DFT results

## GaAlO3 (#148), (11-20)-oriented surface, film 7.4 angstroms in thickness
GGA-PBE results
theoretical E_g (direct): 2.252 eV
experimental value: GaAlO3 (alloy, R-3c): band gap 6.45 eV (film, XPS energy-loss onset)

## TiMo2Si6 (#21), (001)-oriented surface, film 12.9 angstroms in thickness
PET-MAD-S 1.6 (machine-learned potential) results
E_surf: 2.0 J/m2

## IrPtNi2Si4 (#6), Ni_Pt^× center, 32 atoms per supercell
GGA-PBEsol results
average outward displacement of the defect's nearest neighbors: -0.062 Å
largest displacement magnitude among host-lattice atoms: 0.152 Å

## Na6AgAuO2 (#225)
r²SCAN results
CBM effective mass: 0.24 m_e

## ordered Hf0.2Ti0.8N (#166)
r²SCAN results
near-Fermi-level density of states (DOS, window half-width ≈ 0.4 eV): 0.387 states/eV per atom

## bcc niobium metal, (110)-oriented surface, film 13.8 angstroms in thickness
optB86b-vdW results
theoretical electronic band gap: 0.0 eV
experimental value: bulk Nb (Im-3m): band gap 0 eV (a metal, no gap)

## NbNi3 (Pmmn)
PET-OMat-S (machine-learned potential) results
formation energy per atom: -0.3 eV per atom
experimental value: formation enthalpy -130 kJ/mol, or -0.33 eV per atom (give or take 0.049, by calorimetry)

## ordered Zr0.5Ti0.5Si2 (#38)
GGA-PBE results
V/N: 16 Å³/atom

## ordered Sn0.5Ge0.5O2 (#164), V_Ge^× center, 24 atoms per supercell
rVV10 results
theoretical largest spacing between adjacent energy levels near the Fermi level: 0.990 eV
theoretical E_LUMO − E_HOMO: 0.000 eV

## MoSeTe (#164)
r²SCAN results
theoretical largest spacing between adjacent energy levels near the Fermi level: 0.566 eV
theoretical E_LUMO − E_HOMO: 0.566 eV

## WMoCSi (P3m1)
GGA-PBEsol results
near-Fermi-level density of states (DOS, window half-width ≈ 0.4 eV): 0.448 states/eV per atom

## Ga2AlAs3 (#44), (100)-oriented surface, film 8.0 angstroms in thickness
r²SCAN results
EA: 4.0 eV